First-principles data

- Pd6MgLiSr6 in C2/m: DFT (PBEsol) longitudinal wave speed cL in a polycrystal 3.633 km s⁻¹, polycrystalline shear wave velocity 1.933 km s⁻¹, Debye temperature from elastic constants 220.2 K
- SnS2 in Fd-3m: DFT (PBEsol) longitudinal wave speed cL in a polycrystal 4.202 km s⁻¹, polycrystalline shear wave velocity 2.487 km s⁻¹, Debye temperature from elastic constants 287.9 K
- Ni3Cu2Ti in Imm2: DFT (PBEsol) longitudinal wave speed cL in a polycrystal 6.098 km s⁻¹, polycrystalline shear wave velocity 3.230 km s⁻¹, Debye temperature from elastic constants 473.7 K
- Ga8AlInAs2P8 in C2: MACE-MPA-0 (machine-learned potential) longitudinal wave speed cL in a polycrystal 5.683 km s⁻¹, polycrystalline shear wave velocity 3.151 km s⁻¹, Debye temperature from elastic constants 373.1 K
- ZrS2 in Fd-3m: GFN1-xTB (tight binding) longitudinal wave speed cL in a polycrystal 3.565 km s⁻¹, polycrystalline shear wave velocity 1.984 km s⁻¹, Debye temperature from elastic constants 226.0 K
- Ba3GeO in Pm-3m: DFT (r2SCAN) longitudinal wave speed cL in a polycrystal 3.847 km s⁻¹, polycrystalline shear wave velocity 2.280 km s⁻¹, Debye temperature from elastic constants 239.3 K
- HfNi5 in F-43m: PET-OMat-S (machine-learned potential) longitudinal wave speed cL in a polycrystal 5.425 km s⁻¹, polycrystalline shear wave velocity 2.914 km s⁻¹, Debye temperature from elastic constants 419.9 K
- VCoSr2O6 in Fm-3m: PET-OMat-S (machine-learned potential) longitudinal wave speed cL in a polycrystal 7.083 km s⁻¹, polycrystalline shear wave velocity 4.115 km s⁻¹, Debye temperature from elastic constants 604.8 K
- Sn2AgCu5Sb2 in Pm: DFT (r2SCAN) longitudinal wave speed cL in a polycrystal 3.647 km s⁻¹, polycrystalline shear wave velocity 1.381 km s⁻¹, Debye temperature from elastic constants 178.8 K
- AuSn3Ta12 in Fm-3: DFT (PBEsol) longitudinal wave speed cL in a polycrystal 4.105 km s⁻¹, polycrystalline shear wave velocity 1.780 km s⁻¹, Debye temperature from elastic constants 228.4 K
- CuO in Fm-3m: SevenNet-l3i5 (machine-learned potential) longitudinal wave speed cL in a polycrystal 5.627 km s⁻¹, polycrystalline shear wave velocity 2.279 km s⁻¹, Debye temperature from elastic constants 362.6 K; vs lab value: CuO (C2/c): Debye temperature = 390 K (calorimetric, low-temperature heat capacity)
- AgPdSr2 in Fm-3m: PET-MAD-S 1.6 (machine-learned potential) longitudinal wave speed cL in a polycrystal 3.256 km s⁻¹, polycrystalline shear wave velocity 1.632 km s⁻¹, Debye temperature from elastic constants 181.2 K
- AlGa2As3 in Cc: DFT (PBEsol) longitudinal wave speed cL in a polycrystal 5.119 km s⁻¹, polycrystalline shear wave velocity 2.931 km s⁻¹, Debye temperature from elastic constants 342.3 K
- ordered CdAl1.5In0.5O4 in R-3m: DFT (PBEsol) longitudinal wave speed cL in a polycrystal 6.651 km s⁻¹, polycrystalline shear wave velocity 3.384 km s⁻¹, Debye temperature from elastic constants 504.1 K
- AgZnPd10 in C2/m: DFT (PBEsol) longitudinal wave speed cL in a polycrystal 4.718 km s⁻¹, polycrystalline shear wave velocity 2.140 km s⁻¹, Debye temperature from elastic constants 294.0 K
- cubic antiperovskite Ca3GeO: MACE-MPA-0+D3(BJ) (machine-learned potential) longitudinal wave speed cL in a polycrystal 6.141 km s⁻¹, polycrystalline shear wave velocity 3.818 km s⁻¹, Debye temperature from elastic constants 453.7 K